- Co₆La₂Mn (I4₁/amd): PBE volume 15.3 Å³/atom
- Cl₆CrNi₂ (Pnnm): r2SCAN+U+rVV10 energy of formation -1.09 eV/atom
- Cl₇CsCu₂Na₂ (P2/c): r2SCAN+rVV10 energy of formation -1.47 eV/atom
- As₂Au₃Cs₃ (P6₃mc): r2SCAN+rVV10 volume 36.3 Å³/atom
- Co₂O₅Rb₂ (C2/m): r2SCAN+U volume 17.6 Å³/atom
- AlGaGdSc₂ (P4₂nm): r2SCAN energy of formation -0.46 eV/atom
- I₂LuO₂Y (P4mm): HSE06 computed least direct gap 4.59 eV
- As₂Hf₃Ni₃Sb₂ (I2₁3): HSE06 computed band gap 0.86 eV
- B₄CeRe₅ (P2/m): r2SCAN volume 12.9 Å³/atom
- MgZr2Ni2 (P4/mbm): r2SCAN volume 17.1 Å³/atom
- B₃H₁₃Mg₂ (Cc): a fit to the RPA's screening (on r2SCAN's bands) inverse range of the screening 1.16 Å⁻¹
- Ni4BeAs (Pmn21): r2SCAN volume 10.6 Å³/atom
- LiMn4O8 (I41/a): r2SCAN+U energy of formation -1.87 eV/atom
- SrHfF6 (Fm-3m): DD-r2SCANH with spin-orbit coupling excess of the least direct gap over the band gap by DD-r2SCANH 0.00 eV
- Cd₃FeO₁₆S₄ (Pm): PBEsol (remark: the magnetic order is undecided) net moment 0.17 μB/atom
- O₆Sr₂TiV (Fm-3m): r2SCAN net moment 0.10 μB/atom
- Br₆K₂Mn (I4/m): r2SCAN splitting of the conduction edge between the spins 0.00 eV
- BiGdIn (Cmcm): r2SCAN net moment 0.00 μB/atom
- CdCsSb (P-6m2): DD-r2SCANH with spin-orbit coupling computed band gap 0.65 eV
- B₂BeMn₂ (Cmmm): r2SCAN density 5.59 g/cm³, energy above competing phases 67 meV/atom, cohesive energy 4.86 eV/atom, states at Fermi level 0.30 per eV per atom
- potassium fluorohafnate (K₂HfF₆) (P-62m): HSE06 computed least direct gap 9.45 eV
- As₂InKMg (P3m1): HSEsol computed least direct gap 0.62 eV, density 4.07 g/cm³, energy above competing phases -21 meV/atom
- Cl₈N₂O₄S₅ (P1): r2SCAN+D3 net moment 0.00 μB/atom
- LiTaTeO6 (R3): r2SCAN bulk modulus 124 GPa
- Cd₂CuScTe₄ (R-3m): r2SCAN energy of formation -0.64 eV/atom
- AlK₄LiS₄ (I222): PBE energy of formation -1.29 eV/atom
- FeNi₃ (I4/mmm): r2SCAN largest atomic moment 3.11 μB, magnetisation 1.37 T, size of the spin polarisation at Fermi level 72 %, lead of parallel spins over the best other order 86 meV per magnetic atom; vs observed: Fe0.25Ni0.75 (Pm-3m): ordered moment 3.1 μB (single crystal, for Fe, 300 K, atomically ordered, neutron scattering); FeNi3 (phase not stated): saturation magnetisation 1.22 T
- trivanadium pentoxide (V₃O₅) (Cm): r2SCAN+U largest atomic moment 1.45 μB, magnetisation 0.65 T, lead of parallel spins over the best other order 8 meV per magnetic atom; vs observed: V3O5 (P2/c): ordered moment 0.67 μB (for V, 1.5 K, neutron powder diffraction)
- KAuTe (Cmcm): rev-vdW-DF2 volume 34.6 Å³/atom; vs observed: KAuTe (P63/mmc): volume 30.36 Å³/atom (diffraction)
- Ga₂O₁₂Te₂Zn₃ (C2): r2SCAN energy of formation -1.50 eV/atom
- Br₃KPd (Pnma): r2SCAN net moment 0.00 μB/atom
- Fe₂LiO₆Sb (Pmn2₁): r2SCAN+U density 5.21 g/cm³, energy above competing phases 11 meV/atom